crystal & space group & method & result & experiment \\
\hline
CdScIO6 & P-31c & r²SCAN & m_e* (∥ ab) 0.44 mₑ; c-axis electron effective mass 0.50 mₑ & - \\
La2CuPtO6 & No. 11 & r²SCAN & electron effective mass along b 1.3 mₑ; electron m* (∥ a) 1.4 mₑ; conduction-band effective mass normal to the (001) plane 15 mₑ & - \\
Y4TiSi2O9F6 & No. 63 & r²SCAN & c-axis electron effective mass 1.4 mₑ & - \\
InGaSeS & No. 156 & r2SCAN+rVV10 & m_e* (∥ ab) 0.18 mₑ; c-axis electron effective mass 0.19 mₑ & - \\
AgCrSe2 & R3m & r²SCAN & m_e* (∥ ab) 0.44 mₑ; c-axis electron effective mass 0.86 mₑ & - \\
Zr3Pd4Bi2Sb2 & No. 121 & r²SCAN & m_e* (∥ ab) 0.27 mₑ; c-axis electron effective mass 0.97 mₑ & - \\
Ca5SnTe6 & C2/m & r2SCAN+rVV10 & m_e* at 6° from [101] 0.38 mₑ; electron effective mass along b 0.39 mₑ; m_e* at 6° from [10−1] 0.41 mₑ & - \\
CrP5O15 & Pc & r2SCAN+U+rVV10 & CB effective mass m_e* at 7° from the a* direction 13 mₑ & - \\
FeInNpO6 & No. 102 & r2SCAN+U & m_e* (∥ ab) 2.4 mₑ; c-axis electron effective mass 3.9 mₑ & - \\
Cs3HoTm2Se6 & No. 12 & r2SCAN+rVV10 & electron effective mass along b 0.41 mₑ; electron m* (∥ a) 0.41 mₑ; conduction-band effective mass normal to the (001) plane 0.54 mₑ & - \\
Bi3Mn2Sb3O14 & No. 166 & r2SCAN+U & m_e* (∥ ab) 0.54 mₑ; c-axis electron effective mass 0.92 mₑ & - \\
silver aluminum sulfide & No. 166 & r²SCAN & m_e* (∥ ab) 0.42 mₑ; c-axis electron effective mass 0.41 mₑ & - \\
KTl2YCl6 & P21/c & r2SCAN+rVV10 & electron mass 13° off the c-axis 1.1 mₑ; electron effective mass along b 1.4 mₑ; CB effective mass m_e* at 13° from the a* direction 1.8 mₑ & - \\
CsHB2P2O9 & No. 14 & r²SCAN & effective electron mass m*_e (∥ [101]) 0.52 mₑ; electron effective mass along b 0.53 mₑ; m_e* at 16° from [10−1] 0.55 mₑ & - \\
C3H4KN9O3 & No. 2 & r2SCAN+rVV10 & electron m* (∥ a) 37 mₑ & - \\
SrCaSn2O6 & Pmn21 & r²SCAN & electron effective mass along b 0.36 mₑ; electron m* (∥ a) 0.41 mₑ; c-axis electron effective mass 0.43 mₑ & - \\
C10H10Cl4N6Zn & No. 36 & r2SCAN+rVV10 & electron m* (∥ a) 33 mₑ & - \\
MgSb & Pbca & r2SCAN+rVV10 & electron m* (∥ a) 0.27 mₑ; electron effective mass along b 0.36 mₑ; c-axis electron effective mass 0.41 mₑ & - \\
C2H5NO & R3c & r2SCAN+rVV10 & m_e* (∥ ab) 2.0 mₑ; c-axis electron effective mass 3.5 mₑ & - \\
C17H13BrN4O2 & No. 2 & r2SCAN+rVV10 & electron mass 19° off the c-axis 2.4 mₑ; m_e* at 18° from [1−10] 7.2 mₑ; CB effective mass m_e* at 16° from the a* direction 14 mₑ & - \\
Sr10Mg5W3Mo2O30 & I4/m & r²SCAN & m_e* (∥ ab) 1.1 mₑ & - \\
LuScS2Br2 & No. 25 & r2SCAN+rVV10 & electron m* (∥ a) 1.2 mₑ; electron effective mass along b 1.5 mₑ; c-axis electron effective mass 3.6 mₑ & - \\
bismuth selenide & No. 12 & r2SCAN+rVV10 & m_e* at 20° from [10−1] 0.17 mₑ; electron effective mass along b 0.24 mₑ; m_e* at 2° from [101] 0.73 mₑ & Bi2Se3 (rhombohedral tetradymite, R-3m): electron mass 0.12 m_e (single crystal, in the basal plane, Shubnikov-de Haas oscillations) \\
KHSe3 & No. 2 & r2SCAN+rVV10 & effective electron mass m*_e (∥ [1−11]) 0.16 mₑ; m_e* at 18° from [1−1−1] 1.0 mₑ; m_e* at 8° from [110] 7.8 mₑ & - \\
Rb3PmF6 & P21/c & r²SCAN & electron m* at 5° relative to the a–b plane normal 0.53 mₑ; effective electron mass at 5° to the a direction 0.55 mₑ; electron effective mass along b 0.56 mₑ & - \\
K2CdZrSe4 & P2/m & r2SCAN+rVV10 & electron effective mass along b 0.25 mₑ; effective electron mass m*_e (∥ [101]) 1.1 mₑ; m_e* at 6° from [10−1] 17 mₑ & - \\
CeAgOTe & No. 129 & r²SCAN & m_e* (∥ ab) 2.9 mₑ; c-axis electron effective mass 24 mₑ & - \\
K8P2S & No. 71 & r2SCAN+rVV10 & electron m* (∥ a) 0.26 mₑ; c-axis electron effective mass 0.26 mₑ; electron effective mass along b 0.28 mₑ & - \\
C8H4O4Sn & No. 5 & r2SCAN+rVV10 & electron effective mass along b 1.2 mₑ; effective electron mass at 4° to the a direction 7.5 mₑ; electron m* at 4° relative to the a–b plane normal 24 mₑ & - \\
C21H30CuF6Sb & R3 & r2SCAN+rVV10 & m_e* (∥ ab) 3.7 mₑ; c-axis electron effective mass 4.1 mₑ & - \\
K2ThSnTe4 & No. 10 & r2SCAN+rVV10 & electron effective mass along b 0.47 mₑ; effective electron mass m*_e (∥ [101]) 0.71 mₑ; m_e* at 4° from [10−1] 13 mₑ & - \\
LaCeBr6 & P-6 & r2SCAN+U & c-axis electron effective mass 29 mₑ & - \\